Relaxed structures from a DFT study of Pb on In's site in ZnInGaO4 (R3m); ordered model

They can include metastable forms, forms that only their symmetry keeps from distorting, and reference structures, such as a clean host or a free molecule. Many lattices were held, and may come from another functional.

A supercell with the defect (9 Ga, 8 In, 36 O, 1 Pb and 9 Zn atoms, charge +1), relaxed in r2SCAN:
63
Lattice="-4.9757 -8.6182 0 -9.9514 0 0 3.3171 -3.8303 -8.603" pbc="T T T"
Zn -3.323 -9.579 -8.574
Zn -4.983 -6.704 -8.574
Zn -1.652 -6.698 -8.566
O -1.655 -10.537 -8.066
O -3.321 -7.661 -8.053
O -4.979 -4.781 -8.066
O 1.662 -4.784 -8.06
O -8.292 -10.532 -8.043
O -4.98 -10.533 -8.039
O -6.637 -7.663 -8.039
O 0.007 -7.664 -8.049
O -1.659 -4.778 -8.049
Ga -11.608 -10.536 -6.11
Ga -8.297 -10.536 -6.073
Ga -4.978 -10.538 -6.068
O -9.96 -9.581 -6.078
O -6.638 -9.579 -6.064
O -3.311 -9.581 -6.088
Ga -9.952 -7.662 -6.079
Ga -6.638 -7.661 -6.068
Ga -3.316 -7.66 -6.075
O -8.296 -6.697 -6.077
O -4.976 -6.696 -6.087
O -1.66 -6.705 -6.107
Ga -8.294 -4.789 -6.109
Ga -4.976 -4.785 -6.11
Ga -1.66 -4.788 -6.079
O -6.635 -3.831 -6.069
O -3.326 -3.837 -6.078
O 0.005 -3.838 -6.077
O -9.959 -7.658 -4.123
O -3.312 -7.658 -4.125
O -6.634 -7.647 -4.109
O -8.291 -4.787 -4.115
O -4.98 -4.788 -4.116
O -1.66 -4.797 -4.124
O -6.636 -1.919 -4.116
O -3.331 -1.924 -4.108
O 0.013 -1.923 -4.109
In -6.636 -9.577 -3.056
In -13.279 -9.553 -3.048
In -9.939 -9.553 -3.046
In -11.608 -6.702 -3.042
In -8.307 -6.724 -3.048
In -4.961 -6.723 -3.049
In -9.977 -3.833 -3.048
Pb -6.634 -3.83 -3.034
In -3.291 -3.831 -3.047
O -11.608 -8.625 -1.993
O -8.286 -8.618 -1.982
O -4.978 -8.62 -1.991
O -9.941 -5.739 -1.987
O -6.632 -5.745 -1.969
O -3.323 -5.741 -1.993
O -8.291 -2.871 -1.969
O -4.975 -2.872 -1.966
O -1.655 -2.867 -1.982
Zn -11.605 -8.609 -0.017
Zn -8.294 -8.613 -0.008
Zn -4.978 -8.618 -0.027
Zn -9.953 -5.745 -0.007
Zn -3.308 -5.743 -0.017
Zn -1.655 -2.874 -0.008

A supercell with the defect (25 Ga, 24 In, 100 O, 1 Pb and 25 Zn atoms, charge +1), relaxed in r2SCAN:
175
Lattice="-8.2929 -4.7879 8.603 0 9.5758 8.603 -8.2929 4.7879 -8.603" pbc="T T T"
Ga -9.95 3.831 -6.106
Ga -6.636 3.831 -6.106
O -8.293 4.788 -6.054
Ga -8.293 6.701 -6.106
O -9.95 3.831 -4.106
O -6.636 3.831 -4.106
O -8.293 6.701 -4.106
In -13.277 1.91 -3.053
In -3.309 1.91 -3.053
In -8.293 10.543 -3.053
In -9.971 1.884 -3.042
In -6.615 1.884 -3.042
In -11.646 4.787 -3.042
Pb -8.293 4.788 -3.025
In -4.939 4.787 -3.042
In -9.969 7.693 -3.042
In -6.617 7.693 -3.042
O -11.606 2.875 -1.988
O -8.293 2.869 -1.962
O -4.98 2.875 -1.988
O -9.955 5.747 -1.962
O -6.631 5.747 -1.962
O -8.293 8.614 -1.988
Zn -11.62 2.867 -0.008
Zn -8.293 2.863 0.044
Zn -4.965 2.867 -0.008
Zn -9.96 5.75 0.044
Zn -6.625 5.75 0.044
Zn -8.293 8.63 -0.008
O -8.293 4.788 0.549
O -13.278 1.91 0.563
O -9.961 1.913 0.555
O -6.625 1.913 0.555
O -3.308 1.91 0.563
O -11.616 4.781 0.555
O -4.969 4.781 0.555
O -9.948 7.67 0.555
O -6.637 7.67 0.555
O -8.293 10.544 0.563
Ga -11.611 -0.96 2.525
Ga -8.293 -0.958 2.525
Ga -4.974 -0.959 2.525
O -13.279 -0.006 2.533
O -9.954 -0.001 2.509
O -6.631 -0.001 2.509
O -3.306 -0.006 2.533
Ga -13.275 1.911 2.534
Ga -9.957 1.912 2.532
Ga -6.628 1.912 2.532
Ga -3.31 1.911 2.534
O -14.937 2.867 2.533
O -11.619 2.868 2.52
O -8.293 2.871 2.496
O -4.966 2.868 2.52
O -1.648 2.867 2.533
Ga -14.929 4.788 2.525
Ga -11.615 4.785 2.532
Ga -8.293 4.788 2.537
Ga -4.97 4.785 2.532
Ga -1.656 4.788 2.525
O -13.271 5.744 2.509
O -9.953 5.746 2.496
O -6.633 5.746 2.496
O -3.315 5.744 2.509
Ga -13.269 7.661 2.525
Ga -9.951 7.667 2.532
Ga -6.635 7.667 2.532
Ga -3.317 7.661 2.525
O -11.609 8.621 2.508
O -8.293 8.629 2.52
O -4.976 8.621 2.509
Ga -11.611 10.535 2.525
Ga -8.293 10.541 2.534
Ga -4.974 10.535 2.525
O -9.951 11.503 2.533
O -6.634 11.503 2.533
O -11.604 -0.959 4.481
O -8.293 -0.955 4.478
O -4.981 -0.959 4.481
O -13.279 1.909 4.498
O -9.95 1.916 4.483
O -6.636 1.916 4.483
O -3.307 1.909 4.498
O -14.926 4.794 4.481
O -11.608 4.789 4.483
O -8.293 4.788 4.481
O -4.977 4.789 4.483
O -1.66 4.794 4.481
O -13.266 7.659 4.478
O -9.951 7.659 4.483
O -6.634 7.659 4.483
O -3.319 7.659 4.478
O -11.614 10.529 4.481
O -8.293 10.545 4.498
O -4.971 10.529 4.481
In -8.293 -2.873 5.541
In -14.927 8.618 5.541
In -1.658 8.618 5.541
In -9.943 0 5.556
In -6.642 0 5.556
In -11.603 2.877 5.56
In -8.293 2.874 5.564
In -4.983 2.877 5.56
In -9.95 5.745 5.564
In -6.635 5.745 5.564
In -13.264 5.752 5.556
In -3.322 5.752 5.556
In -11.614 8.611 5.556
In -8.293 8.61 5.56
In -4.972 8.611 5.556
O -9.95 -1.917 6.613
O -6.635 -1.917 6.613
O -11.603 0.961 6.625
O -8.293 0.957 6.622
O -4.983 0.961 6.625
O -13.262 3.835 6.625
O -9.95 3.831 6.621
O -6.636 3.831 6.621
O -3.323 3.835 6.625
O -14.928 6.705 6.613
O -11.61 6.703 6.622
O -8.293 6.701 6.621
O -4.975 6.703 6.622
O -1.658 6.705 6.613
O -13.271 9.576 6.613
O -9.952 9.568 6.625
O -6.633 9.568 6.625
O -3.315 9.576 6.613
Zn -9.952 -1.917 8.58
Zn -6.634 -1.917 8.58
Zn -11.602 0.958 8.601
Zn -8.293 0.955 8.595
Zn -4.984 0.958 8.601
Zn -13.264 3.838 8.601
Zn -9.95 3.831 8.595
Zn -6.635 3.831 8.595
Zn -3.321 3.838 8.601
Zn -14.929 6.704 8.58
Zn -11.612 6.705 8.595
Zn -8.293 6.702 8.595
Zn -4.973 6.705 8.595
Zn -1.657 6.704 8.58
Zn -13.27 9.577 8.58
Zn -9.956 9.569 8.601
Zn -6.63 9.569 8.601
Zn -3.316 9.577 8.58
O -8.293 -2.883 9.148
O -14.936 8.623 9.148
O -1.65 8.623 9.148
O -9.949 -0.012 9.161
O -6.637 -0.012 9.161
O -11.611 2.872 9.157
O -8.293 2.869 9.156
O -4.974 2.872 9.157
O -9.955 5.747 9.156
O -6.631 5.747 9.156
O -13.277 5.754 9.161
O -3.308 5.754 9.161
O -11.621 8.622 9.161
O -8.293 8.62 9.157
O -4.964 8.622 9.161
O -8.293 0.956 11.114
Ga -8.293 2.873 11.125
O -9.952 3.83 11.112
O -6.634 3.83 11.112
Ga -9.951 5.745 11.125
Ga -6.634 5.745 11.125
O -11.611 6.704 11.114
O -8.293 6.704 11.112
O -4.974 6.704 11.114
O -8.293 2.872 13.078
O -9.952 5.746 13.078
O -6.634 5.746 13.078
O -8.293 4.788 15.203
Zn -8.293 4.788 17.159

A supercell with the defect (9 Ga, 8 In, 36 O, 1 Pb and 9 Zn atoms, charge +1), relaxed in HSE06:
63
Lattice="-4.9688 -8.6062 0 -9.9376 0 0 3.3125 -3.825 -8.6122" pbc="T T T"
Zn -3.318 -9.564 -8.589
Zn -4.974 -6.695 -8.59
Zn -1.651 -6.689 -8.58
O -1.653 -10.521 -8.065
O -4.97 -4.776 -8.065
O 1.66 -4.778 -8.059
O -8.281 -10.517 -8.043
O -4.971 -10.518 -8.038
O -6.626 -7.651 -8.038
O -3.316 -7.651 -8.048
O 0.007 -7.653 -8.048
O -1.657 -4.772 -8.047
Ga -11.592 -10.522 -6.112
Ga -8.286 -10.522 -6.075
Ga -4.97 -10.523 -6.069
O -9.948 -9.569 -6.074
O -6.628 -9.565 -6.062
O -3.305 -9.568 -6.081
Ga -9.938 -7.652 -6.081
Ga -6.629 -7.65 -6.069
Ga -3.311 -7.649 -6.076
O -8.284 -6.686 -6.073
O -4.969 -6.685 -6.081
O -1.657 -6.695 -6.103
Ga -8.282 -4.782 -6.112
Ga -4.97 -4.779 -6.112
Ga -1.658 -4.782 -6.081
O -6.626 -3.826 -6.073
O -3.322 -3.832 -6.074
O 0.006 -3.833 -6.073
O -9.944 -7.647 -4.124
O -6.625 -7.636 -4.108
O -3.308 -7.647 -4.125
O -8.268 -4.774 -4.111
O -4.983 -4.775 -4.111
O -1.657 -4.789 -4.124
O -6.627 -1.929 -4.111
O -3.326 -1.921 -4.107
O 0.012 -1.92 -4.108
In -6.626 -9.563 -3.062
In -13.259 -9.541 -3.057
In -9.925 -9.541 -3.055
In -11.592 -6.693 -3.051
In -8.295 -6.713 -3.057
In -4.955 -6.712 -3.057
In -9.961 -3.828 -3.057
In -3.287 -3.826 -3.055
Pb -6.624 -3.825 -3.043
O -11.591 -8.613 -2.007
O -8.275 -8.605 -1.995
O -4.969 -8.607 -2.004
O -9.926 -5.731 -2.001
O -6.622 -5.724 -1.987
O -3.317 -5.732 -2.007
O -8.268 -2.873 -1.987
O -4.978 -2.874 -1.983
O -1.652 -2.864 -1.995
Zn -11.589 -8.598 -0.022
Zn -8.282 -8.601 -0.013
Zn -4.97 -8.606 -0.031
Zn -9.938 -5.736 -0.011
Zn -3.304 -5.735 -0.022
Zn -1.653 -2.87 -0.013

A supercell with the defect (9 Ga, 8 In, 36 O, 1 Pb and 9 Zn atoms, charge +1), relaxed in PBEsol:
63
Lattice="-4.9748 -8.6167 0 -9.9497 0 0 3.3166 -3.8296 -8.5971" pbc="T T T"
Zn -3.322 -9.577 -8.566
Zn -4.982 -6.702 -8.566
Zn -1.651 -6.696 -8.558
O -1.654 -10.536 -8.061
O -4.978 -4.779 -8.061
O 1.663 -4.783 -8.056
O -8.291 -10.53 -8.04
O -4.979 -10.531 -8.035
O -6.636 -7.661 -8.036
O -3.32 -7.659 -8.049
O 0.008 -7.663 -8.045
O -1.659 -4.776 -8.045
Ga -11.605 -10.534 -6.105
Ga -8.295 -10.535 -6.068
Ga -4.976 -10.536 -6.063
O -9.958 -9.58 -6.074
O -6.636 -9.577 -6.06
O -3.309 -9.579 -6.085
Ga -9.95 -7.661 -6.074
Ga -6.637 -7.66 -6.063
Ga -3.314 -7.659 -6.07
O -8.294 -6.696 -6.073
O -4.975 -6.695 -6.084
O -1.659 -6.704 -6.105
Ga -8.292 -4.788 -6.104
Ga -4.975 -4.785 -6.105
Ga -1.659 -4.787 -6.074
O -6.634 -3.831 -6.058
O -3.325 -3.836 -6.074
O 0.005 -3.837 -6.073
O -9.958 -7.656 -4.118
O -3.311 -7.656 -4.12
O -6.633 -7.645 -4.104
O -8.292 -4.788 -4.109
O -4.975 -4.789 -4.11
O -1.659 -4.796 -4.118
O -6.635 -1.915 -4.11
O -3.33 -1.923 -4.103
O 0.013 -1.922 -4.104
In -6.634 -9.575 -3.054
In -13.276 -9.552 -3.044
In -9.937 -9.551 -3.042
In -11.606 -6.701 -3.037
In -8.306 -6.723 -3.043
In -4.96 -6.722 -3.044
In -9.975 -3.832 -3.044
Pb -6.632 -3.829 -3.031
In -3.29 -3.83 -3.042
O -11.606 -8.623 -1.989
O -8.284 -8.617 -1.978
O -4.978 -8.619 -1.988
O -9.94 -5.739 -1.983
O -6.63 -5.747 -1.964
O -3.321 -5.74 -1.989
O -8.292 -2.869 -1.964
O -4.971 -2.87 -1.961
O -1.655 -2.866 -1.979
Zn -11.603 -8.608 -0.016
Zn -8.291 -8.611 -0.007
Zn -4.977 -8.616 -0.027
Zn -9.951 -5.743 -0.006
Zn -3.308 -5.742 -0.016
Zn -1.655 -2.873 -0.008
